formula  space group  method  B_0 [GPa]  experimental value
zircon-type HoPO4  -  rVV10  149  bulk modulus 152 GPa (zircon, single crystal, 300 K, high-pressure single-crystal XRD)
Ce7Ni3  P63mc  RPBE  30  bulk modulus 24.6 GPa (298 K)
orthorhombic CeRhAs  #62  rev-vdW-DF2  107  bulk modulus 70 GPa (250 K, synchrotron powder XRD in a diamond anvil cell to 2.5 GPa)
cubic NaBrO3  #198  revPBE  17  bulk modulus 30.8 GPa (298 K, adiabatic)